DFT results

Formula & Space group & Case & Functional & Mean atomic volume [Å3/atom] & experimental value \\
\hline
Ca$_4$Au$_2$BiP & P2/m & - & r2SCAN+D3(BJ)-ATM & 24.4 & - \\
CaAuSb & P6$_3$mc & uniaxial strain ε = -1.2% along [1-100] & r2SCAN & 25.1 & unstrained CaAuSb (P63/mmc): volume 23.85 Å³/atom (diffraction) \\
Zr$_4$PdAg & Cmmm & - & HSE06 & 20.7 & - \\
ordered LaTlS$_{0.5}$Se$_{1.5}$ & P3m1 & - & PET-OMAD-S (machine-learned potential) & 29.9 & - \\
RbSnAs & P3m1 & - & vdW-DF & 36.9 & - \\
MoMn3Ge2C2 & P3m1 & - & SevenNet-l3i5 (machine-learned potential) & 11.7 & - \\
Sr$_6$Ag$_3$AlSn$_2$ & C2 & uniaxial strain ε = -1% along [001] & SevenNet-0 (machine-learned potential) & 34.3 & - \\
ordered Sn$_{0.5}$Si$_{0.5}$As & I-42d & - & MS-B86bl & 24.1 & - \\